Simulation summary

NaBe2Zn2P3 (R3m), R3m order with 67% unlike pairs by PET-OMat-S+D3(BJ) (machine-learned potential) → transverse wave speed cT in a polycrystalline solid 3.246 km s⁻¹, ΘD (elastic) 426.8 K
C₃H₆N₈ (P1̄, No. 2), at 3 GPa by r2SCAN+D3(BJ)-ATM → theoretical direct band gap 4.279 eV
AuSbO2 (R-3m), -3% biaxial strain in the (0001) plane by r2SCAN → a-axis length 3.503 Å, crystallographic density Dx 8.722 g cm⁻³, minimum distance from Sb to its nearest neighbors 2.306 Å, maximum distance from Sb to its first-shell neighbors 2.306 Å, out-of-plane strain ε⊥ for the (0001) orientation 3.031 %
SnS (Pm-3m) by HSE06 → volume per atom 22 Å3/atom; vs lab value: SnS (Pnma): volume = 24.54 Å³/atom (diffraction)
manganese tetraboride (Immm, No. 71), +1.2% equibiaxial strain in (100) by PBEsol → a-axis length 2.917 Å, b-axis lattice constant 4.644 Å, c 5.411 Å, crystallographic density Dx 4.448 g cm⁻³, mean NN distance 1.792 Å, minimum distance from B to its nearest neighbors 1.723 Å; vs lab value: unstrained MnB4 (monoclinic): density = 4.45 g/cm³ (theoretical density)
B1 Ga1 V2 (P6₃/mmc, No. 194) by MACE-MPA-0 (machine-learned potential) → GH 79.66 GPa, Young's modulus (Voigt–Reuss–Hill average) 205.7 GPa, elastic stiffness constant C11 241.9 GPa, elastic stiffness constant C12 103.6 GPa, elastic stiffness constant C13 135.4 GPa, elastic stiffness constant C33 250.6 GPa
corundum-type vanadium sesquioxide, +1% equibiaxial strain in (112̄0) by r2SCAN+rVV10 → DOS within ~0.2 eV of EF 0.473 states/eV per atom, spin polarisation in the vicinity of the Fermi level 100 %, highest spin moment of any atom 1.901 μB, total energy per atom referenced to zero strain 0.734 meV per atom, ⟨σ∥⟩ (tension positive) 2.034 GPa; vs lab value: unstrained V2O3 (R-3c): ordered moment = 1.2 μB (for V)
Al1 Cu2 Nb1 (P6₃/mmc, No. 194) by HSE03 → DOS within ~0.2 eV of EF 0.231 states/eV per atom
Hf3 Pt1 Sb2 Zr3 (P6̄2m, No. 189), -1% equibiaxial strain in (112̄0) by r2SCAN → a-axis length 7.744 Å, c 3.656 Å, crystallographic density Dx 10.81 g cm⁻³, mean NN distance 2.836 Å, minimum distance from Hf to its nearest neighbors 2.663 Å, maximum distance from Hf to its first-shell neighbors 2.671 Å
FeAu8 (I4/mmm) by PBEsol+SOC → magnetization M 0.3 μ_B/atom
HfPd2In (P4/mmm), +1.6% biaxial strain in the (001) plane by optB88-vdW → lowest optical phonon frequency at Γ (imaginary shown as negative) 81.89 1/cm
Nb5 Ta2 (I4/mmm, No. 139), +2% equibiaxial strain in (001) by PBEsol → volume per atom 18 Å3/atom
TiCo6Ge6 (P6/mmm), -1% uniaxial strain along [11-20] by r2SCAN → a-axis length 4.982 Å, c 7.621 Å, crystallographic density Dx 8.538 g cm⁻³, mean NN distance 2.417 Å, minimum distance from Ti to its nearest neighbors 2.538 Å, maximum distance from Ti to its first-shell neighbors 3.133 Å
Zn5HgTe6 (P1) by AK13 → median energy of optical excitations 3.599 eV
MoFe3B4 (Cm) by MACE-MPA-0 (machine-learned potential) → GH 124.2 GPa, Young's modulus (Voigt–Reuss–Hill average) 316.8 GPa, frequency of the highest optical mode at Γ in the computed cell 807.7 1/cm, energy difference ΔE with respect to the Pm ordered configuration 15.60 meV per atom, Poisson's ratio νH in the Hill approximation 0.276, vL (polycrystal) 7.352 km s⁻¹
Li1 O6 Os1 Sc2 (P2₁/c, No. 14) by PBEsol → ⟨dNN⟩ (Sc site, 8-fold coordination) 2.320 Å